Q: What does HSE06+D3 give for Bi3SbSe2Te4 [Pm] (+2% biaxial strain in the (010) plane)?
A: The average volume per atom is 33.2 Å3/atom.

Task: estimate the MACE-MPA-0 (machine-learned potential) result for BaCu<sub>2</sub>Ni [No. 160] (-1% (0001) biaxial strain).
Answer: average volume per atom 21.4 Å3/atom

Q: What does PET-OMat-S (machine-learned potential) give for Re<sub>5</sub>V<sub>4</sub> [No. 139]?
A: The average volume per atom is 14.2 Å3/atom.

Task: estimate the DFT-PBEsol result for Cd2MgS2Se [Imm2].
Answer: average volume per atom 25.1 Å3/atom

Q: What does DFT (LDA) give for AlFN [No. 12]?
A: The average volume per atom is 17.4 Å3/atom.

Task: estimate the OFR2 result for CrOsTa<sub>2</sub> [No. 123].
Answer: average volume per atom 15.1 Å3/atom

Task: estimate the PET-MAD-S 1.6 (machine-learned potential) result for Pd2TeSeS2 [P1] (P1 order with 44% unlike pairs).
Answer: average volume per atom 23.0 Å3/atom

Q: What does PET-OMAD-S (machine-learned potential) give for CoCuSe<sub>4</sub>Sn [No. 74]?
A: The average volume per atom is 20.3 Å3/atom.

Task: estimate the DFT-PBEsol result for CoFe<sub>2</sub>Ni [No. 123] (-1.5% (110) biaxial strain).
Answer: average volume per atom 10.8 Å3/atom

Task: estimate the DFT-r2SCAN result for Ge<sub>6</sub>Se<sub>5</sub>Te [No. 12] (ε_[100] = -3%, uniaxial).
Answer: average volume per atom 23.2 Å3/atom

Task: estimate the DFT-r2SCAN result for LuPo [Fm-3m] (remark: doubtful).
Answer: average volume per atom 29.9 Å3/atom
In the lab, it shows a volume of 29.20 Å³/atom (diffraction).

Task: estimate the DFT-r2SCAN result for TiRuAl [Amm2] (-1.5% uniaxial strain along [001]).
Answer: average volume per atom 15.3 Å3/atom

Q: What does MACE-MPA-0 (machine-learned potential) give for Pt<sub>7</sub>Zr [No. 225] (ε_[111] = -3%, uniaxial)?
A: The average volume per atom is 16.1 Å3/atom.

Q: What does EAM (force field) give for Ag<sub>3</sub>Al<sub>2</sub>Co<sub>2</sub> [No. 12] (-2.4% (001) biaxial strain)?
A: The average volume per atom is 15.0 Å3/atom.

Task: estimate the PET-OMat-S (machine-learned potential) result for ordered Hf<sub>0.5</sub>Zr<sub>0.5</sub>O<sub>2</sub> [No. 115] (+1.2% (001) biaxial strain).
Answer: average volume per atom 11.6 Å3/atom

Q: What does DFT-PBEsol give for SnGe4Si7 [P3m1] (-1.5% biaxial strain in the (0001) plane)?
A: The average volume per atom is 21.5 Å3/atom.

Q: What does PET-OMat-S (machine-learned potential) give for C<sub>2</sub>SnZnZr<sub>4</sub> [No. 187]?
A: The average volume per atom is 17.7 Å3/atom.

Q: What does DFT-HSE06 give for MgZn5Se2Te4 [P3m1] (+1.2% biaxial strain in the (0001) plane)?
A: The average volume per atom is 28.2 Å3/atom.

Q: What does PET-MAD-S 1.6 (machine-learned potential) give for Ge<sub>4</sub>TiV<sub>2</sub>Zr<sub>3</sub> [No. 38]?
A: The average volume per atom is 17.2 Å3/atom.

Q: What does DFT-PBEsol give for HfTiZr2O2 [Pm] (Pm order with 62% unlike pairs)?
A: The average volume per atom is 14.6 Å3/atom.

Task: estimate the DFT-PBEsol result for Mn<sub>5</sub>Ti<sub>4</sub>Y [No. 123].
Answer: average volume per atom 14.0 Å3/atom

Task: estimate the rSCAN result for Mn<sub>3</sub>O<sub>6</sub>W [No. 148] (ε_[11-20] = -1.5%, uniaxial) (remark: not the ground state).
Answer: average volume per atom 11.7 Å3/atom
As measured, unstrained Mn3O6W (R-3) has a volume of 11.96 Å³/atom (diffraction).

Task: estimate the DFT-PBEsol result for FeIn<sub>5</sub>Y [No. 123].
Answer: average volume per atom 21.8 Å3/atom

Q: What does DFT-HSE06 give for α-NbO2 [I41/a]?
A: The average volume per atom is 11.6 Å3/atom.
When it is measured, the volume is 11.68 Å³/atom (diffraction).